* Ba2Mn2Fe7GaO16 (Pc, No. 7): r2SCAN+U shear modulus 51 GPa, Young's modulus (Y) 135 GPa
* Ti3MoN4 (Pm-3m): DFT-r2SCAN shear modulus 167 GPa, Young's modulus (Y) 425 GPa
* NiPdP (P-62m): DFT-r2SCAN shear modulus 28 GPa, Young's modulus (Y) 81 GPa
* Ti2Cr2GaC3 (P6_3/mmc, No. 194): DFT-PBEsol shear modulus 149 GPa, Young's modulus (Y) 359 GPa
* Cs2HgS2 (C2/m, No. 12): r2SCAN+rVV10 shear modulus 5 GPa, Young's modulus (Y) 14 GPa
* Ca3NbO6 (R-3, No. 148): DFT-r2SCAN shear modulus 38 GPa, Young's modulus (Y) 103 GPa
* MoFe2B4 (Immm, No. 71): DFT-r2SCAN shear modulus 193 GPa, Young's modulus (Y) 465 GPa; vs experiment: Young's modulus = 404 GPa (nanoindentation)
* CdSb4Te4 (P-3m1, No. 164): r2SCAN+D4 shear modulus 16 GPa, Young's modulus (Y) 43 GPa